Simulation summary

Pt2Zr4N [Fd-3m] by r²SCAN → bulk elastic modulus 183 GPa
Bi3Ba [Pm-3m] by r²SCAN+rVV10 → G-modulus 18 GPa, Young's modulus 48 GPa
WNb2TaS8 [Imm2] by rev-vdW-DF2 → formation enthalpy -1.07 eV atom⁻¹
Ag2Ga2TeS3 [C2] by r²SCAN+rVV10 → total magnetic moment per atom 0.00 μ_B/atom
Sr6ScAlB6O18 [R-3] by r²SCAN0 → formation enthalpy -3.19 eV atom⁻¹
SnHgRb2Se4 [I-42m] by at 0 K, r²SCAN → maximum clamped Pockels coefficient r^S 1.94 pm/V, maximum clamped n³r/ε (ε along the applied field) 2.65 pm/V, n³r^S in the optimum orientation 23.9 pm/V
Al2SiSe [I-42d] by r²SCAN → max. principal κ_L (300 K, BTE, r2SCAN) 18.49 W/(m·K)
Pd4ScCa3 [P4/mmm] by r²SCAN → G-modulus 26 GPa, Young's modulus 70 GPa
Au4V [I4/m] by r²SCAN → magnetization 0.00 T, absolute value of the spin polarization at E_F 0.00 %, energy gain of the FM state over the most stable alternative spin configuration -83 meV per magnetic atom [measured: saturation moment per atom = 0.2013 μB (pulsed-field magnetization)]
BaS3 [P-421m] by HSE → calculated energy band gap 2.47 eV [measured: BaS3 (P-421m): band gap = 2.51 eV (nanostructure, diffuse reflectance)]
PdNbTi2 [Fm-3m] by r²SCAN+rVV10 (remark: the magnetic order is undecided) → largest atom-resolved magnetic moment 0.10 μ_B, magnetization 0.03 T, absolute value of the spin polarization at E_F 13 %, energy gain of the FM state over the most stable alternative spin configuration 1 meV per magnetic atom
GeSe [Cmcm] by r²SCAN+rVV10 → volume per atom 26.2 Å³/atom [measured: GeSe (Pnma): volume = 22.57 Å³/atom (diffraction)]